{"formula": "CuP2MoSe6", "sg": "C2, #5", "xc": "r2SCAN+rVV10", "maximum local spin moment [μB]": 2.329}
{"formula": "Cr2AgSe4", "sg": "Fd-3m, #227", "case": "spins up-up-down-down", "xc": "AM05", "maximum local spin moment [μB]": 2.749, "E − E(FM start) [meV per Cr atom]": 119.5}
{"formula": "RbMnVF6", "sg": "P312, #149", "xc": "DFT-PBEsol", "maximum local spin moment [μB]": 4.422}
{"formula": "AgCrP2S6", "sg": "P2/c, #13", "case": "+2.4% uniaxial strain along [001]", "xc": "DFT (LDA)", "remark": "not the ground state", "maximum local spin moment [μB]": 3.002}
{"formula": "MgMnF6", "sg": "Fm-3m", "case": "spins parallel", "xc": "DFT (LDA)", "maximum local spin moment [μB]": 2.568}
{"formula": "Mg2Sc2Co", "sg": "I4/mmm, #139", "xc": "DFT-PBEsol", "remark": "doubtful: the k-mesh, or the interpolation on it, may be too coarse", "maximum local spin moment [μB]": 0.651}
{"formula": "CuS2O7", "sg": "P-1, #2", "case": "at 3 GPa", "xc": "DFT-HSE06", "maximum local spin moment [μB]": 0.818}
{"formula": "KNiSO4", "sg": "C2/m, #12", "xc": "DFT-r2SCAN", "maximum local spin moment [μB]": 1.770}
{"formula": "MnTcF6", "sg": "Fm-3m", "case": "spins alternating (001) planes", "xc": "DFT-PBEsol", "maximum local spin moment [μB]": 4.478, "energy relative to the FM-initialized state [meV per Mn atom]": 11.93}
{"formula": "HgMn3Se3Te", "sg": "P3m1", "case": "spins alternating (11-20) planes", "xc": "MVS", "maximum local spin moment [μB]": 4.418}
{"formula": "BaCaMnO4", "sg": "I4mm, #107", "case": "+1.5% uniaxial strain along [001], other dimensions held", "xc": "r2SCANh", "maximum local spin moment [μB]": 2.649}
{"formula": "NdOI", "sg": "P4/nmm, #129", "xc": "rVV10", "remark": "doubtful", "maximum local spin moment [μB]": 2.876}
{"formula": "MgVO3", "sg": "Cmcm", "case": "+0.8% biaxial strain in the (100) plane", "xc": "TASK", "maximum local spin moment [μB]": 1.136}
{"formula": "Rb2MnF5", "sg": "P4/mmm, #123", "case": "on the lattice of Cs2MnF5", "xc": "DFT-HSE06", "maximum local spin moment [μB]": 3.774, "expt.": "Rb2MnF5 (P4/mmm): ordered moment = 3.3 μB (for Mn, give or take 0.1, by neutron diffraction, on a powder)"}
{"formula": "Ba2WCuO6", "sg": "I4/mmm, #139", "xc": "DFT-HSE06", "maximum local spin moment [μB]": 0.774}
{"formula": "CrO", "sg": "P42/mmc", "case": "-2.4% biaxial strain in the (001) plane", "xc": "DFT-HSE06", "maximum local spin moment [μB]": 3.388}
{"formula": "CrOCl", "case": "sheet, -0.5% uniaxial strain in its plane, at right angles to a shortest lattice vector", "xc": "PBEsol+U", "maximum local spin moment [μB]": 3.055, "strain-induced change in total energy [meV/atom]": 0.351, "uniaxial stress (tension positive) [N/m]": -0.929}
{"formula": "LiMgFeO3", "sg": "Imm2", "case": "-1.5% uniaxial strain along [001]", "xc": "LDA+U", "maximum local spin moment [μB]": 3.979}
{"formula": "CsTiSe2", "sg": "C2/c, #15", "case": "-1% biaxial strain in the (100) plane", "xc": "WC", "maximum local spin moment [μB]": 1.035}
{"formula": "BaNiO2", "sg": "P3121, #152", "xc": "PBEsol+SOC", "maximum local spin moment [μB]": 1.417, "maximum absolute local orbital moment [μB]": 0.127}
{"formula": "Ba2MnZnO2SeS", "sg": "P3m1, #156", "case": "spins ferromagnetic", "xc": "DFT-HSE06", "maximum local spin moment [μB]": 4.458}
{"formula": "NiWO4", "sg": "P2/c, #13", "case": "+1.5% uniaxial strain along [010]", "xc": "WC", "maximum local spin moment [μB]": 1.566, "expt.": "unstrained NiWO4 (P2/c): ordered moment = 2.25 μB (single crystal, for Ni, single-crystal neutron diffraction)"}
{"formula": "Ag2Ni2TeO6", "sg": "C2/m, #12", "xc": "HSE12s", "maximum local spin moment [μB]": 1.745}
{"formula": "LaCrS3", "sg": "R-3", "xc": "r2SCAN+rVV10", "maximum local spin moment [μB]": 2.944}